At the LDA level, Al6SbAs5 in P3m1 shows a formation energy from the elements of -0.39 eV per atom. At the PBEsol level, CdHgSSe in R3m (-1.5% uniaxial strain along [0001]) shows a V/N of 26.7 A^3/atom. At the PBE+D3(BJ) level, cubic MgAg2In in Fm-3m shows a theoretical E_g of 0.00 eV. According to PBE, monoclinic ZnGa2S2Se2 in C2 (remark: doubtful: it includes the strain energy of another functional's geometry) has a formation energy from the elements of -0.71 eV per atom. According to MACE-MPA-0 (machine-learned potential), monoclinic InAl3O6 in Cm has a formation energy from the elements of -2.66 eV per atom. According to r²SCAN+rVV10, orthorhombic ScBa2TaO6 in Pmm2 (remark: doubtful) has a direction-averaged hole mass m_h (harmonic mean) of 1.673 m₀. According to PBE, TaNbCN in R3m has a V/N of 11.1 A^3/atom. At the HSE06 level, hexagonal W3ReSe8 in P-6m2 (+1.6% uniaxial strain along [11-20]) shows a maximum local spin moment of 0.647 Bohr magnetons. Experimentally, unstrained InTe (I4/mcm) has a band gap of 0.22 eV (polycrystal, optical absorption). At the r2SCAN level, cubic InTe in Fm-3m (+0.5% biaxial strain in the (001) plane) shows a theoretical E_g of 0.00 eV. At the PBE level, cubic MnFePt6 in Fm-3m shows an elastic stiffness coefficient c44 of 109.1 GPa, a maximum local spin moment of 3.794 Bohr magnetons, a Poisson's ratio (Voigt–Reuss–Hill average) of 0.323, a longitudinal acoustic velocity (polycrystalline average) of 4.380 km s⁻¹, an aggregate shear-wave velocity V_S of 2.242 km s⁻¹ and an elastic Debye temperature θ_D of 302.9 K. According to GFN1-xTB (tight binding), SnSi7C8 in P3m1 has an average electron effective mass of 0.85 m₀. According to PBE, CuAu-ordered GaAlN2 in P-4m2 has a total (electronic + ionic) dielectric constant of 9.6. At the LDA level, hexagonal RhCu in P-6m2 shows a mean density of states in a window of roughly ±0.2 eV centred on E_F of 1.448 states/eV per atom, a ⟨v_F⟩ of 2.724 10⁵ m/s, a spin polarization around the Fermi energy of -9.49 % and a maximum local spin moment of 0.224 Bohr magnetons. At the MS2 level, hexagonal Mn6InSb in P-6m2 (no spin) shows a mean density of states in a window of roughly ±0.2 eV centred on E_F of 2.008 states/eV per atom. At the PW91 level, hexagonal CdPbTeSe in P-6m2 shows a mean density of states in a window of roughly ±0.2 eV centred on E_F of 0.056 states/eV per atom. At the PBEsol level, orthorhombic HfV3O8 in C222 shows a mean density of states in a window of roughly ±0.4 eV centred on E_F of 0.528 states/eV per atom, a spin polarization around the Fermi energy of 90.42 % and a maximum local spin moment of 1.076 Bohr magnetons. According to PET-OMat-S (machine-learned potential), tetragonal Ga4AlP2As3 in I-4m2 has a formation energy from the elements of -0.39 eV per atom. At the PET-MAD-S 1.6 (machine-learned potential) level, trigonal NbMoCN in P3m1 shows a lowest zone-center optical phonon frequency (negative if imaginary) of 157.7 1/cm. At the PBE level, an ultrathin sheet of InGaTe2 shows a mean 2D Young's modulus of 45.87 N/m. According to PET-OMAD-S (machine-learned potential), Ti2HfMoSi4 in Pmm2 (remark: doubtful: it relaxed to a cell whose proportions differ from the given one's by over 8%) has a lowest zone-center optical phonon frequency (negative if imaginary) of 88.47 1/cm. According to PET-OMat-S (machine-learned potential), trigonal NiZnSn2 in P-3m1 has a lowest zone-center optical phonon frequency (negative if imaginary) of 98.73 1/cm. In the lab, Hf2SSe3 (alloy, P-3m1) shows a band gap of 1.35 eV (300 K, optical absorption edge). At the PBE+D3(BJ) level, trigonal Hf2SSe3 in P3m1 shows a theoretical direct gap E_g,dir of 1.224 eV. According to PBE, HfSiC2 in P3m1 (-1% biaxial strain in the (11-20) plane) has a V/N of 13.1 A^3/atom. At the PBE0@PBE level, an ultrathin sheet of ZrS2 (+2% biaxial strain in its plane) shows a theoretical E_g of 3.03 eV.